When In2MgTe4 (space group P-42c) is calculated with r2SCAN+rVV10, the compression modulus is 28 GPa. When NbSnBaKO6 (space group F-43m) is calculated with DFT-HSE06, the calculated energy gap is 4.8 eV. We ran band alignment (HSE06, as a correction to r2SCAN) on a (010)-oriented surface of M'-type TaYO4 (against: SiC) and found that its conduction-band discontinuity ΔEC relative to cubic SiC at the HSE06 level is 1.44 eV, its HSE06 VBO for holes coming from cubic SiC is 2.10 eV and its HSE06 barrier height min(Φe, Φh) from SiC (cubic) for the most stable surface orientation is 1.44 eV. When Na2Ho3Ir4Sn4Si6 (space group P4/mbm) is calculated with DFT-PBEsol, the ΔEf is -0.5 eV per atom. When BiLuO2 (space group R-3m) is calculated with DFT-r2SCAN, the shear modulus is 45 GPa and the Young's modulus is 120 GPa. We ran r2SCAN+rVV10 on ordered Hg0.5Cd0.5Se0.5S0.5 (space group I212121) and found that its shear modulus is 14 GPa and its Young's modulus is 39 GPa. We ran r2SCAN+rVV10 on the (001) surface of CdZnTe2 (space group I-42d) and found that its surface energy per unit area is 0.5 J/m². We ran DFT-r2SCAN on TaY3S7 (space group P63mc) and found that its volume per atom is 22 Å³ per atom. We ran DFT-r2SCAN on a (10-10)-oriented surface of MgB (space group R-3m) and found that its surface energy per unit area is 1.5 J/m². When H at an interstitial site in Be3ZnTe4 (space group Pmn21) is calculated with the study of a defect (r2SCAN+rVV10, against HSE06's band edges), the formation energy of the defect with the Fermi level at mid-gap, under growth conditions that favour it is 1.60 eV. When Sn2Ti13NiO32 (space group Immm) is calculated with r2SCAN+U, the ΔEf is -2.9 eV per atom. When Zn2Ga2O5 (space group P63/mmc) is calculated with DFT-r2SCAN, the compression modulus is 184 GPa. When cubic ZrSrO3 (space group Pm-3m) is calculated with r2SCAN+rVV10, the magnetization M is 0.0 μB per atom. When Ga10ZnPdTi4 (space group P4/mmm) is calculated with DFT-r2SCAN, the compression modulus is 120 GPa. We ran r2SCAN+rVV10 on Nb4Hf4CsSi8Sb4Te4 (space group Cmmm) and found that its compression modulus is 63 GPa. We ran r2SCAN+rVV10 on Hg2Ti3B4 (space group P-3m1) (face: (0 0 1)) and found that its weighted surface energy of the Wulff shape is 1.91 J/m², its area fraction of the dominant facet family in the Wulff shape is 41 %, its flatness of the Wulff construction is 1.87, its elongation of the equilibrium morphology is 1, its sphericity (Wulff construction) is 0.87 and its formation energy at a particle size of 5 nm is -0.579 eV per atom. We ran DFT-HSE06 on VCu3Te3Se (space group R3m) and found that its calculated energy gap is 0.0 eV. When V8TaSn2GdO28 (space group Pc) is calculated with DFT-r2SCAN, the volume per atom is 17 Å³ per atom. We ran r2SCAN+rVV10 on a neutral Ge vacancy in HfGeTe4 (space group Cmc21) and found that its net magnetic moment of the vacancy supercell relative to the pristine supercell is 0.00 Bohr magnetons. We ran DFT-r2SCAN on PdBaAs (space group P63/mmc) and found that its theoretical density is 6.73 g/cm3, its formation energy with respect to competing phases is -44 meV per atom, its cohesion energy is 4.07 eV per atom and its D(EF) is 0.61 per eV per atom. When SnCaN2 (space group Pna21) is calculated with r2SCAN+rVV10, the compression modulus is 98 GPa. When a neutral vacant N site in Be2CaN2 (space group P4/mbm) is calculated with DFT-r2SCAN, the net magnetic moment of the vacancy supercell relative to the pristine supercell is 0.00 Bohr magnetons. When CuK2P (space group Cmcm) is calculated with the study of doping limits (r2SCAN+rVV10, against HSE06's band edges), the p-type pinning level E_pin − E_VBM is -0.76 eV and the n-type dopability limit below the conduction-band minimum (CBM) is 0.13 eV. We ran DFT-r2SCAN on Al2Au2U (space group P4/nmm) and found that its calculated energy gap is 0.0 eV. When a (113)-oriented surface of GaFe9Ge2 (space group P4/mmm) is calculated with RPBE, the adsorption energy of atomic oxygen at the GGA-RPBE level is -0.22 eV, the adsorption energy of atomic carbon at the GGA-RPBE level is 2.21 eV and the RPBE adsorption energy difference E_ads(C) − E_ads(O) is 2.42 eV. When Mg11CdSb6N18 (space group P1) is calculated with DFT-r2SCAN, the magnetization M is 0.0 μB per atom. We ran the study of a defect (r2SCAN, against HSE06's band edges) on H at an interstitial site in AlInO3 (space group Pnma) and found that its formation energy of the defect with the Fermi level at mid-gap, under growth conditions that favour it is 0.63 eV. When GeF2 (space group Pnma) (start: r²SCAN) is calculated with GW (G0W0@r2SCAN), the calculated energy gap is 7.0 eV. We ran DFT-r2SCAN on BiY4Sb3 (space group R-3m) and found that its compression modulus is 62 GPa. Experimentally, Ga2SrS4 (Fddd) has a band gap of 3.93 eV (orthorhombic layered, powder, UV-vis-NIR diffuse reflectance). We ran DFT-HSE06 on Ga2SrS4 (space group Fddd) and found that its calculated direct gap Eg^dir is 3.99 eV and its calculated electronic band gap Eg with SOC included is 3.97 eV. We ran an optimally tuned hybrid on chalcopyrite-type BeSiP2 and found that its calculated energy gap is 2.0 eV. When V6O13 (C2/m) is measured, the density is 3.92 g/cm³. We ran DFT-r2SCAN on V6O13 (space group C2/m) and found that its theoretical density is 3.95 g/cm3, its formation energy with respect to competing phases is -11 meV per atom, its cohesion energy is 6.01 eV per atom and its D(EF) is 0.23 per eV per atom.